{"compound": "Br3N3Ni2Sc2", "space_group": "P-6m2", "method": "PET-OMat-S (machine-learned potential)", "formation energy [eV/atom]": -0.4}
{"compound": "Al2NP", "space_group": "R3m", "method": "PBE+D3(BJ)", "formation energy [eV/atom]": -0.7}
{"compound": "NiRb2Te2", "space_group": "Immm", "system": "[010] axis strained uniaxially by -2%", "method": "r2SCAN+rVV10", "energy relative to the unstrained cell [meV/atom]": 1.380, "uniaxial stress, positive in tension [GPa]": -0.660}
{"compound": "HgMn2Te3", "space_group": "I-4m2", "system": "alternating spin-up and spin-down (100) planes", "method": "GGA-PBEsol", "net magnetic moment [μB/atom]": 0.0}
{"compound": "MgTe2Zn", "space_group": "R3m", "method": "GLLB-SC", "calculated band gap [eV]": 2.3}
{"compound": "Y2ScAlO6", "space_group": "P-6m2", "system": "+1% biaxial strain in the (0001) plane, other dimensions held", "method": "MACE-MPA-0 (machine-learned potential)", "remark": "without LO-TO splitting", "highest zone-center phonon frequency [cm-1]": 807}
{"compound": "wurtzite zinc oxide", "space_group": "P63mc", "method": "GW (G₀W₀@PBE)", "calculated smallest direct gap [eV]": 2.039, "observed": "band gap 3.4 eV (0 K)"}
{"compound": "Co12La6PdZn4", "space_group": "Im-3m", "method": "GGA-PBE", "largest spin moment on one atom [μB]": 1.020}
{"compound": "GeO4Si", "space_group": "I-4", "system": "+1.5% (001) biaxial strain", "method": "r²SCAN", "volume [Å³/atom]": 16}
{"compound": "Hf3Zr3TiN7", "space_group": "I4mm", "method": "PET-OMAD-S (machine-learned potential)", "formation energy [eV/atom]": -1.9}
{"compound": "BiO6Pb2Ta", "space_group": "Pmna", "method": "vdW-DF-C09", "volume [Å³/atom]": 15}
{"compound": "AlN2Sc", "space_group": "R-3m", "system": "+1% (10-10) biaxial strain", "method": "GGA-PBEsol", "remark": "doubtful", "mean electron effective mass [m_e]": 0.36}
{"compound": "Nb3Sn2V3", "space_group": "R32", "system": "-0.8% (0001) biaxial strain", "method": "MACE-MPA-0 (machine-learned potential)", "volume [Å³/atom]": 17}
{"compound": "InN4Sc3", "space_group": "C2/c", "method": "PET-MAD-S 1.6+D3(BJ) (machine-learned potential)", "energy relative to the C2/m order with 46% unlike pairs [meV/atom]": -6.310}
{"compound": "zinc-blende indium phosphide", "space_group": "F-43m", "method": "GGA-PBEsol", "remark": "without LO-TO splitting", "highest zone-center phonon frequency [cm-1]": 295, "observed": "highest zone-centre phonon 302 cm⁻¹ (zinc blende, confocal micro-Raman)"}
{"compound": "Mn2SnV", "space_group": "Fm-3m", "method": "MACE-MPA-0 (machine-learned potential)", "longitudinal speed of sound in a polycrystal [km/s]": 4.872, "transverse speed of sound in a polycrystal [km/s]": 2.638, "elastic Debye temperature [K]": 363.3}
{"compound": "MgO2Zn", "space_group": "P3m1", "system": "-1.5% (0001) biaxial strain", "method": "LDA", "strain normal to the (0001) plane [%]": 1.692}
{"compound": "δ-WN", "space_group": "P-6m2", "method": "GGA-PBE", "volume [Å³/atom]": 10, "observed": "volume 10.23 Å³/atom (diffraction)"}
{"compound": "F3Nb2O2", "space_group": "C2/c", "system": "+1% (001) biaxial strain", "method": "GGA-PBEsol", "longest distance from F to its first shell of neighbours [Å]": 2.104, "strain normal to the (001) plane [%]": -0.991}
{"compound": "As2Bi2SeTe5", "system": "two-dimensional (2D) nanosheet", "method": "optB86b-vdW", "remark": "doubtful", "ionization energy [eV]": 5.1}
{"compound": "Mn2SeTe", "system": "two-dimensional (2D) nanosheet", "method": "AM05", "remark": "not the ground state", "net magnetic moment [μB/atom]": 1.2}
{"compound": "O6Sr2TiZr", "space_group": "P4mm", "system": "lattice parameters set to Ba2ZrTiO6 values", "method": "GGA-PBE", "calculated band gap [eV]": 2.6}
{"compound": "GaNi3SbZn3", "space_group": "Amm2", "system": "+2.4% (001) biaxial strain", "method": "WC", "density of states within about 0.2 eV of the Fermi level [states/eV per atom]": 0.402}
{"compound": "Ge7Si5", "space_group": "P3m1", "system": "+3% biaxial strain in the (10-10) plane", "method": "PET-OMAD-S (machine-learned potential)", "volume [Å³/atom]": 22}
{"compound": "Ge3Pb2Si", "space_group": "P3m1", "system": "lattice parameters set to Sn2SiGe3 values", "method": "r²SCAN", "density of states within about 0.4 eV of the Fermi level [states/eV per atom]": 0.248}
{"compound": "AlAs3In3P", "space_group": "Pm", "system": "at 1.5 gigapascals", "method": "GGA-PBE", "longest distance from P to its first shell of neighbours [Å]": 2.579, "change in volume [%]": -2.472}
{"compound": "magnesium silicon nitride", "space_group": "P-6m2", "method": "PET-MAD-S 1.6 (machine-learned potential)", "volume [Å³/atom]": 13}
{"compound": "Pb2ZrTiO6", "space_group": "Amm2", "system": "+2% uniaxial strain along [100]", "method": "PBEsol+U", "calculated band gap [eV]": 2.2}
{"compound": "ZrSn2N4", "space_group": "P21/m", "system": "at 5 GPa", "method": "PBE0@PBE", "calculated band gap [eV]": 3.0}
{"compound": "β-tungsten disilicide", "method": "GGA-PBE", "elastic constant C44 [GPa]": 137.1}
{"compound": "CGeSn2", "space_group": "Pm", "method": "PET-OMat-S (machine-learned potential)", "lowest optical phonon at the zone centre (negative if imaginary) [cm⁻¹]": -30.86}
{"compound": "C3In3Sc", "space_group": "P-6m2", "method": "PET-OMat-S (machine-learned potential)", "volume [Å³/atom]": 18}